| formula | space group | system | theory | remark | result | measured |
|---|---|---|---|---|---|---|
| TaWS2Te2 | P-6m2 | - | r2SCAN+D3(BJ) | - | enthalpy of formation -0.7 eV per atom | - |
| hafnium diselenide | P6₃/mmc | - | r2SCAN+rVV10 | - | volume per atom 25 Å³ per atom | - |
| LiLu₄AlSe₈ | F4̄3m | under biaxial strain of +1.2% in the (110) plane | PET-MAD-S 1.6 (machine-learned potential) | - | volume per atom 26 Å³ per atom | - |
| Sb₃InO₄Se₂ | Amm2 | at p = 8 GPa | PET-OMat-S (machine-learned potential) | - | volume per atom 16 Å³ per atom | - |
| AgSbTi₂O₆ | R3 | - | optB88-vdW | - | enthalpy of formation -2.4 eV per atom | - |
| gamma-HMnO₂ | - | at p = 16 GPa | r2SCAN | - | theoretical minimum vertical band gap 1.006 eV | - |
| MnSb₂F₁₂ | - | atomically thin sheet, uniaxial strain ε_yy = +0.75%, y in-plane and ⊥ shortest lattice vector | PBEsol | - | ionization potential 7.9 eV | - |
| NbTaCr2N2 | P4mm | - | PET-OMat-S (machine-learned potential) | - | bulk modulus B_0 295 GPa | - |
| osbornite (titanium mononitride) | - | under biaxial strain of -1% in the (001) plane | GFN1-xTB (tight binding) | without LO-TO splitting | highest-frequency Γ mode without LO–TO splitting 312 cm^-1 | - |
| KZnInH₆ | P6̄m2 | - | PBEsol | - | minimum optical phonon frequency ω_min at the Γ point (imaginary modes negative) -255.8 cm^-1 | - |
| Ta2O5 | Pmm2 | +1% biaxial strain in the (001) plane | PBEsol | - | theoretical minimum vertical band gap 2.547 eV | unstrained Ta2O5 (Amm2): band gap = 4.0 eV (powder, diffuse reflectance) |
| Na₂NiV₂F₁₄ | C2/m | - | PBE+U | - | net magnetic moment μ 0.1 Bohr magnetons per atom | - |
| Sr3Mn2O7 | I4/mmm | - | revPBE | doubtful | DOS within ~0.4 eV of E_F 0.200 states/eV per atom; spin polarization near E_F 73.63 % | - |
| Ag₂InGaS₄ | I4̄ | shear strain of +5.4% between the [001] and [100] directions | mBJ | - | hole effective mass m_h* harmonically averaged over directions 0.932 m0 | - |
| Dion–Jacobson layered perovskite CsCa₂Nb₃O₁₀ | P4/mmm | - | PBEsol | doubtful: it includes the strain energy of another functional's geometry | enthalpy of formation -2.9 eV per atom | - |
| ZrSnPt₂S₈ | C2/m | - | PBE | - | effective mass of electrons 0.39 m0 | - |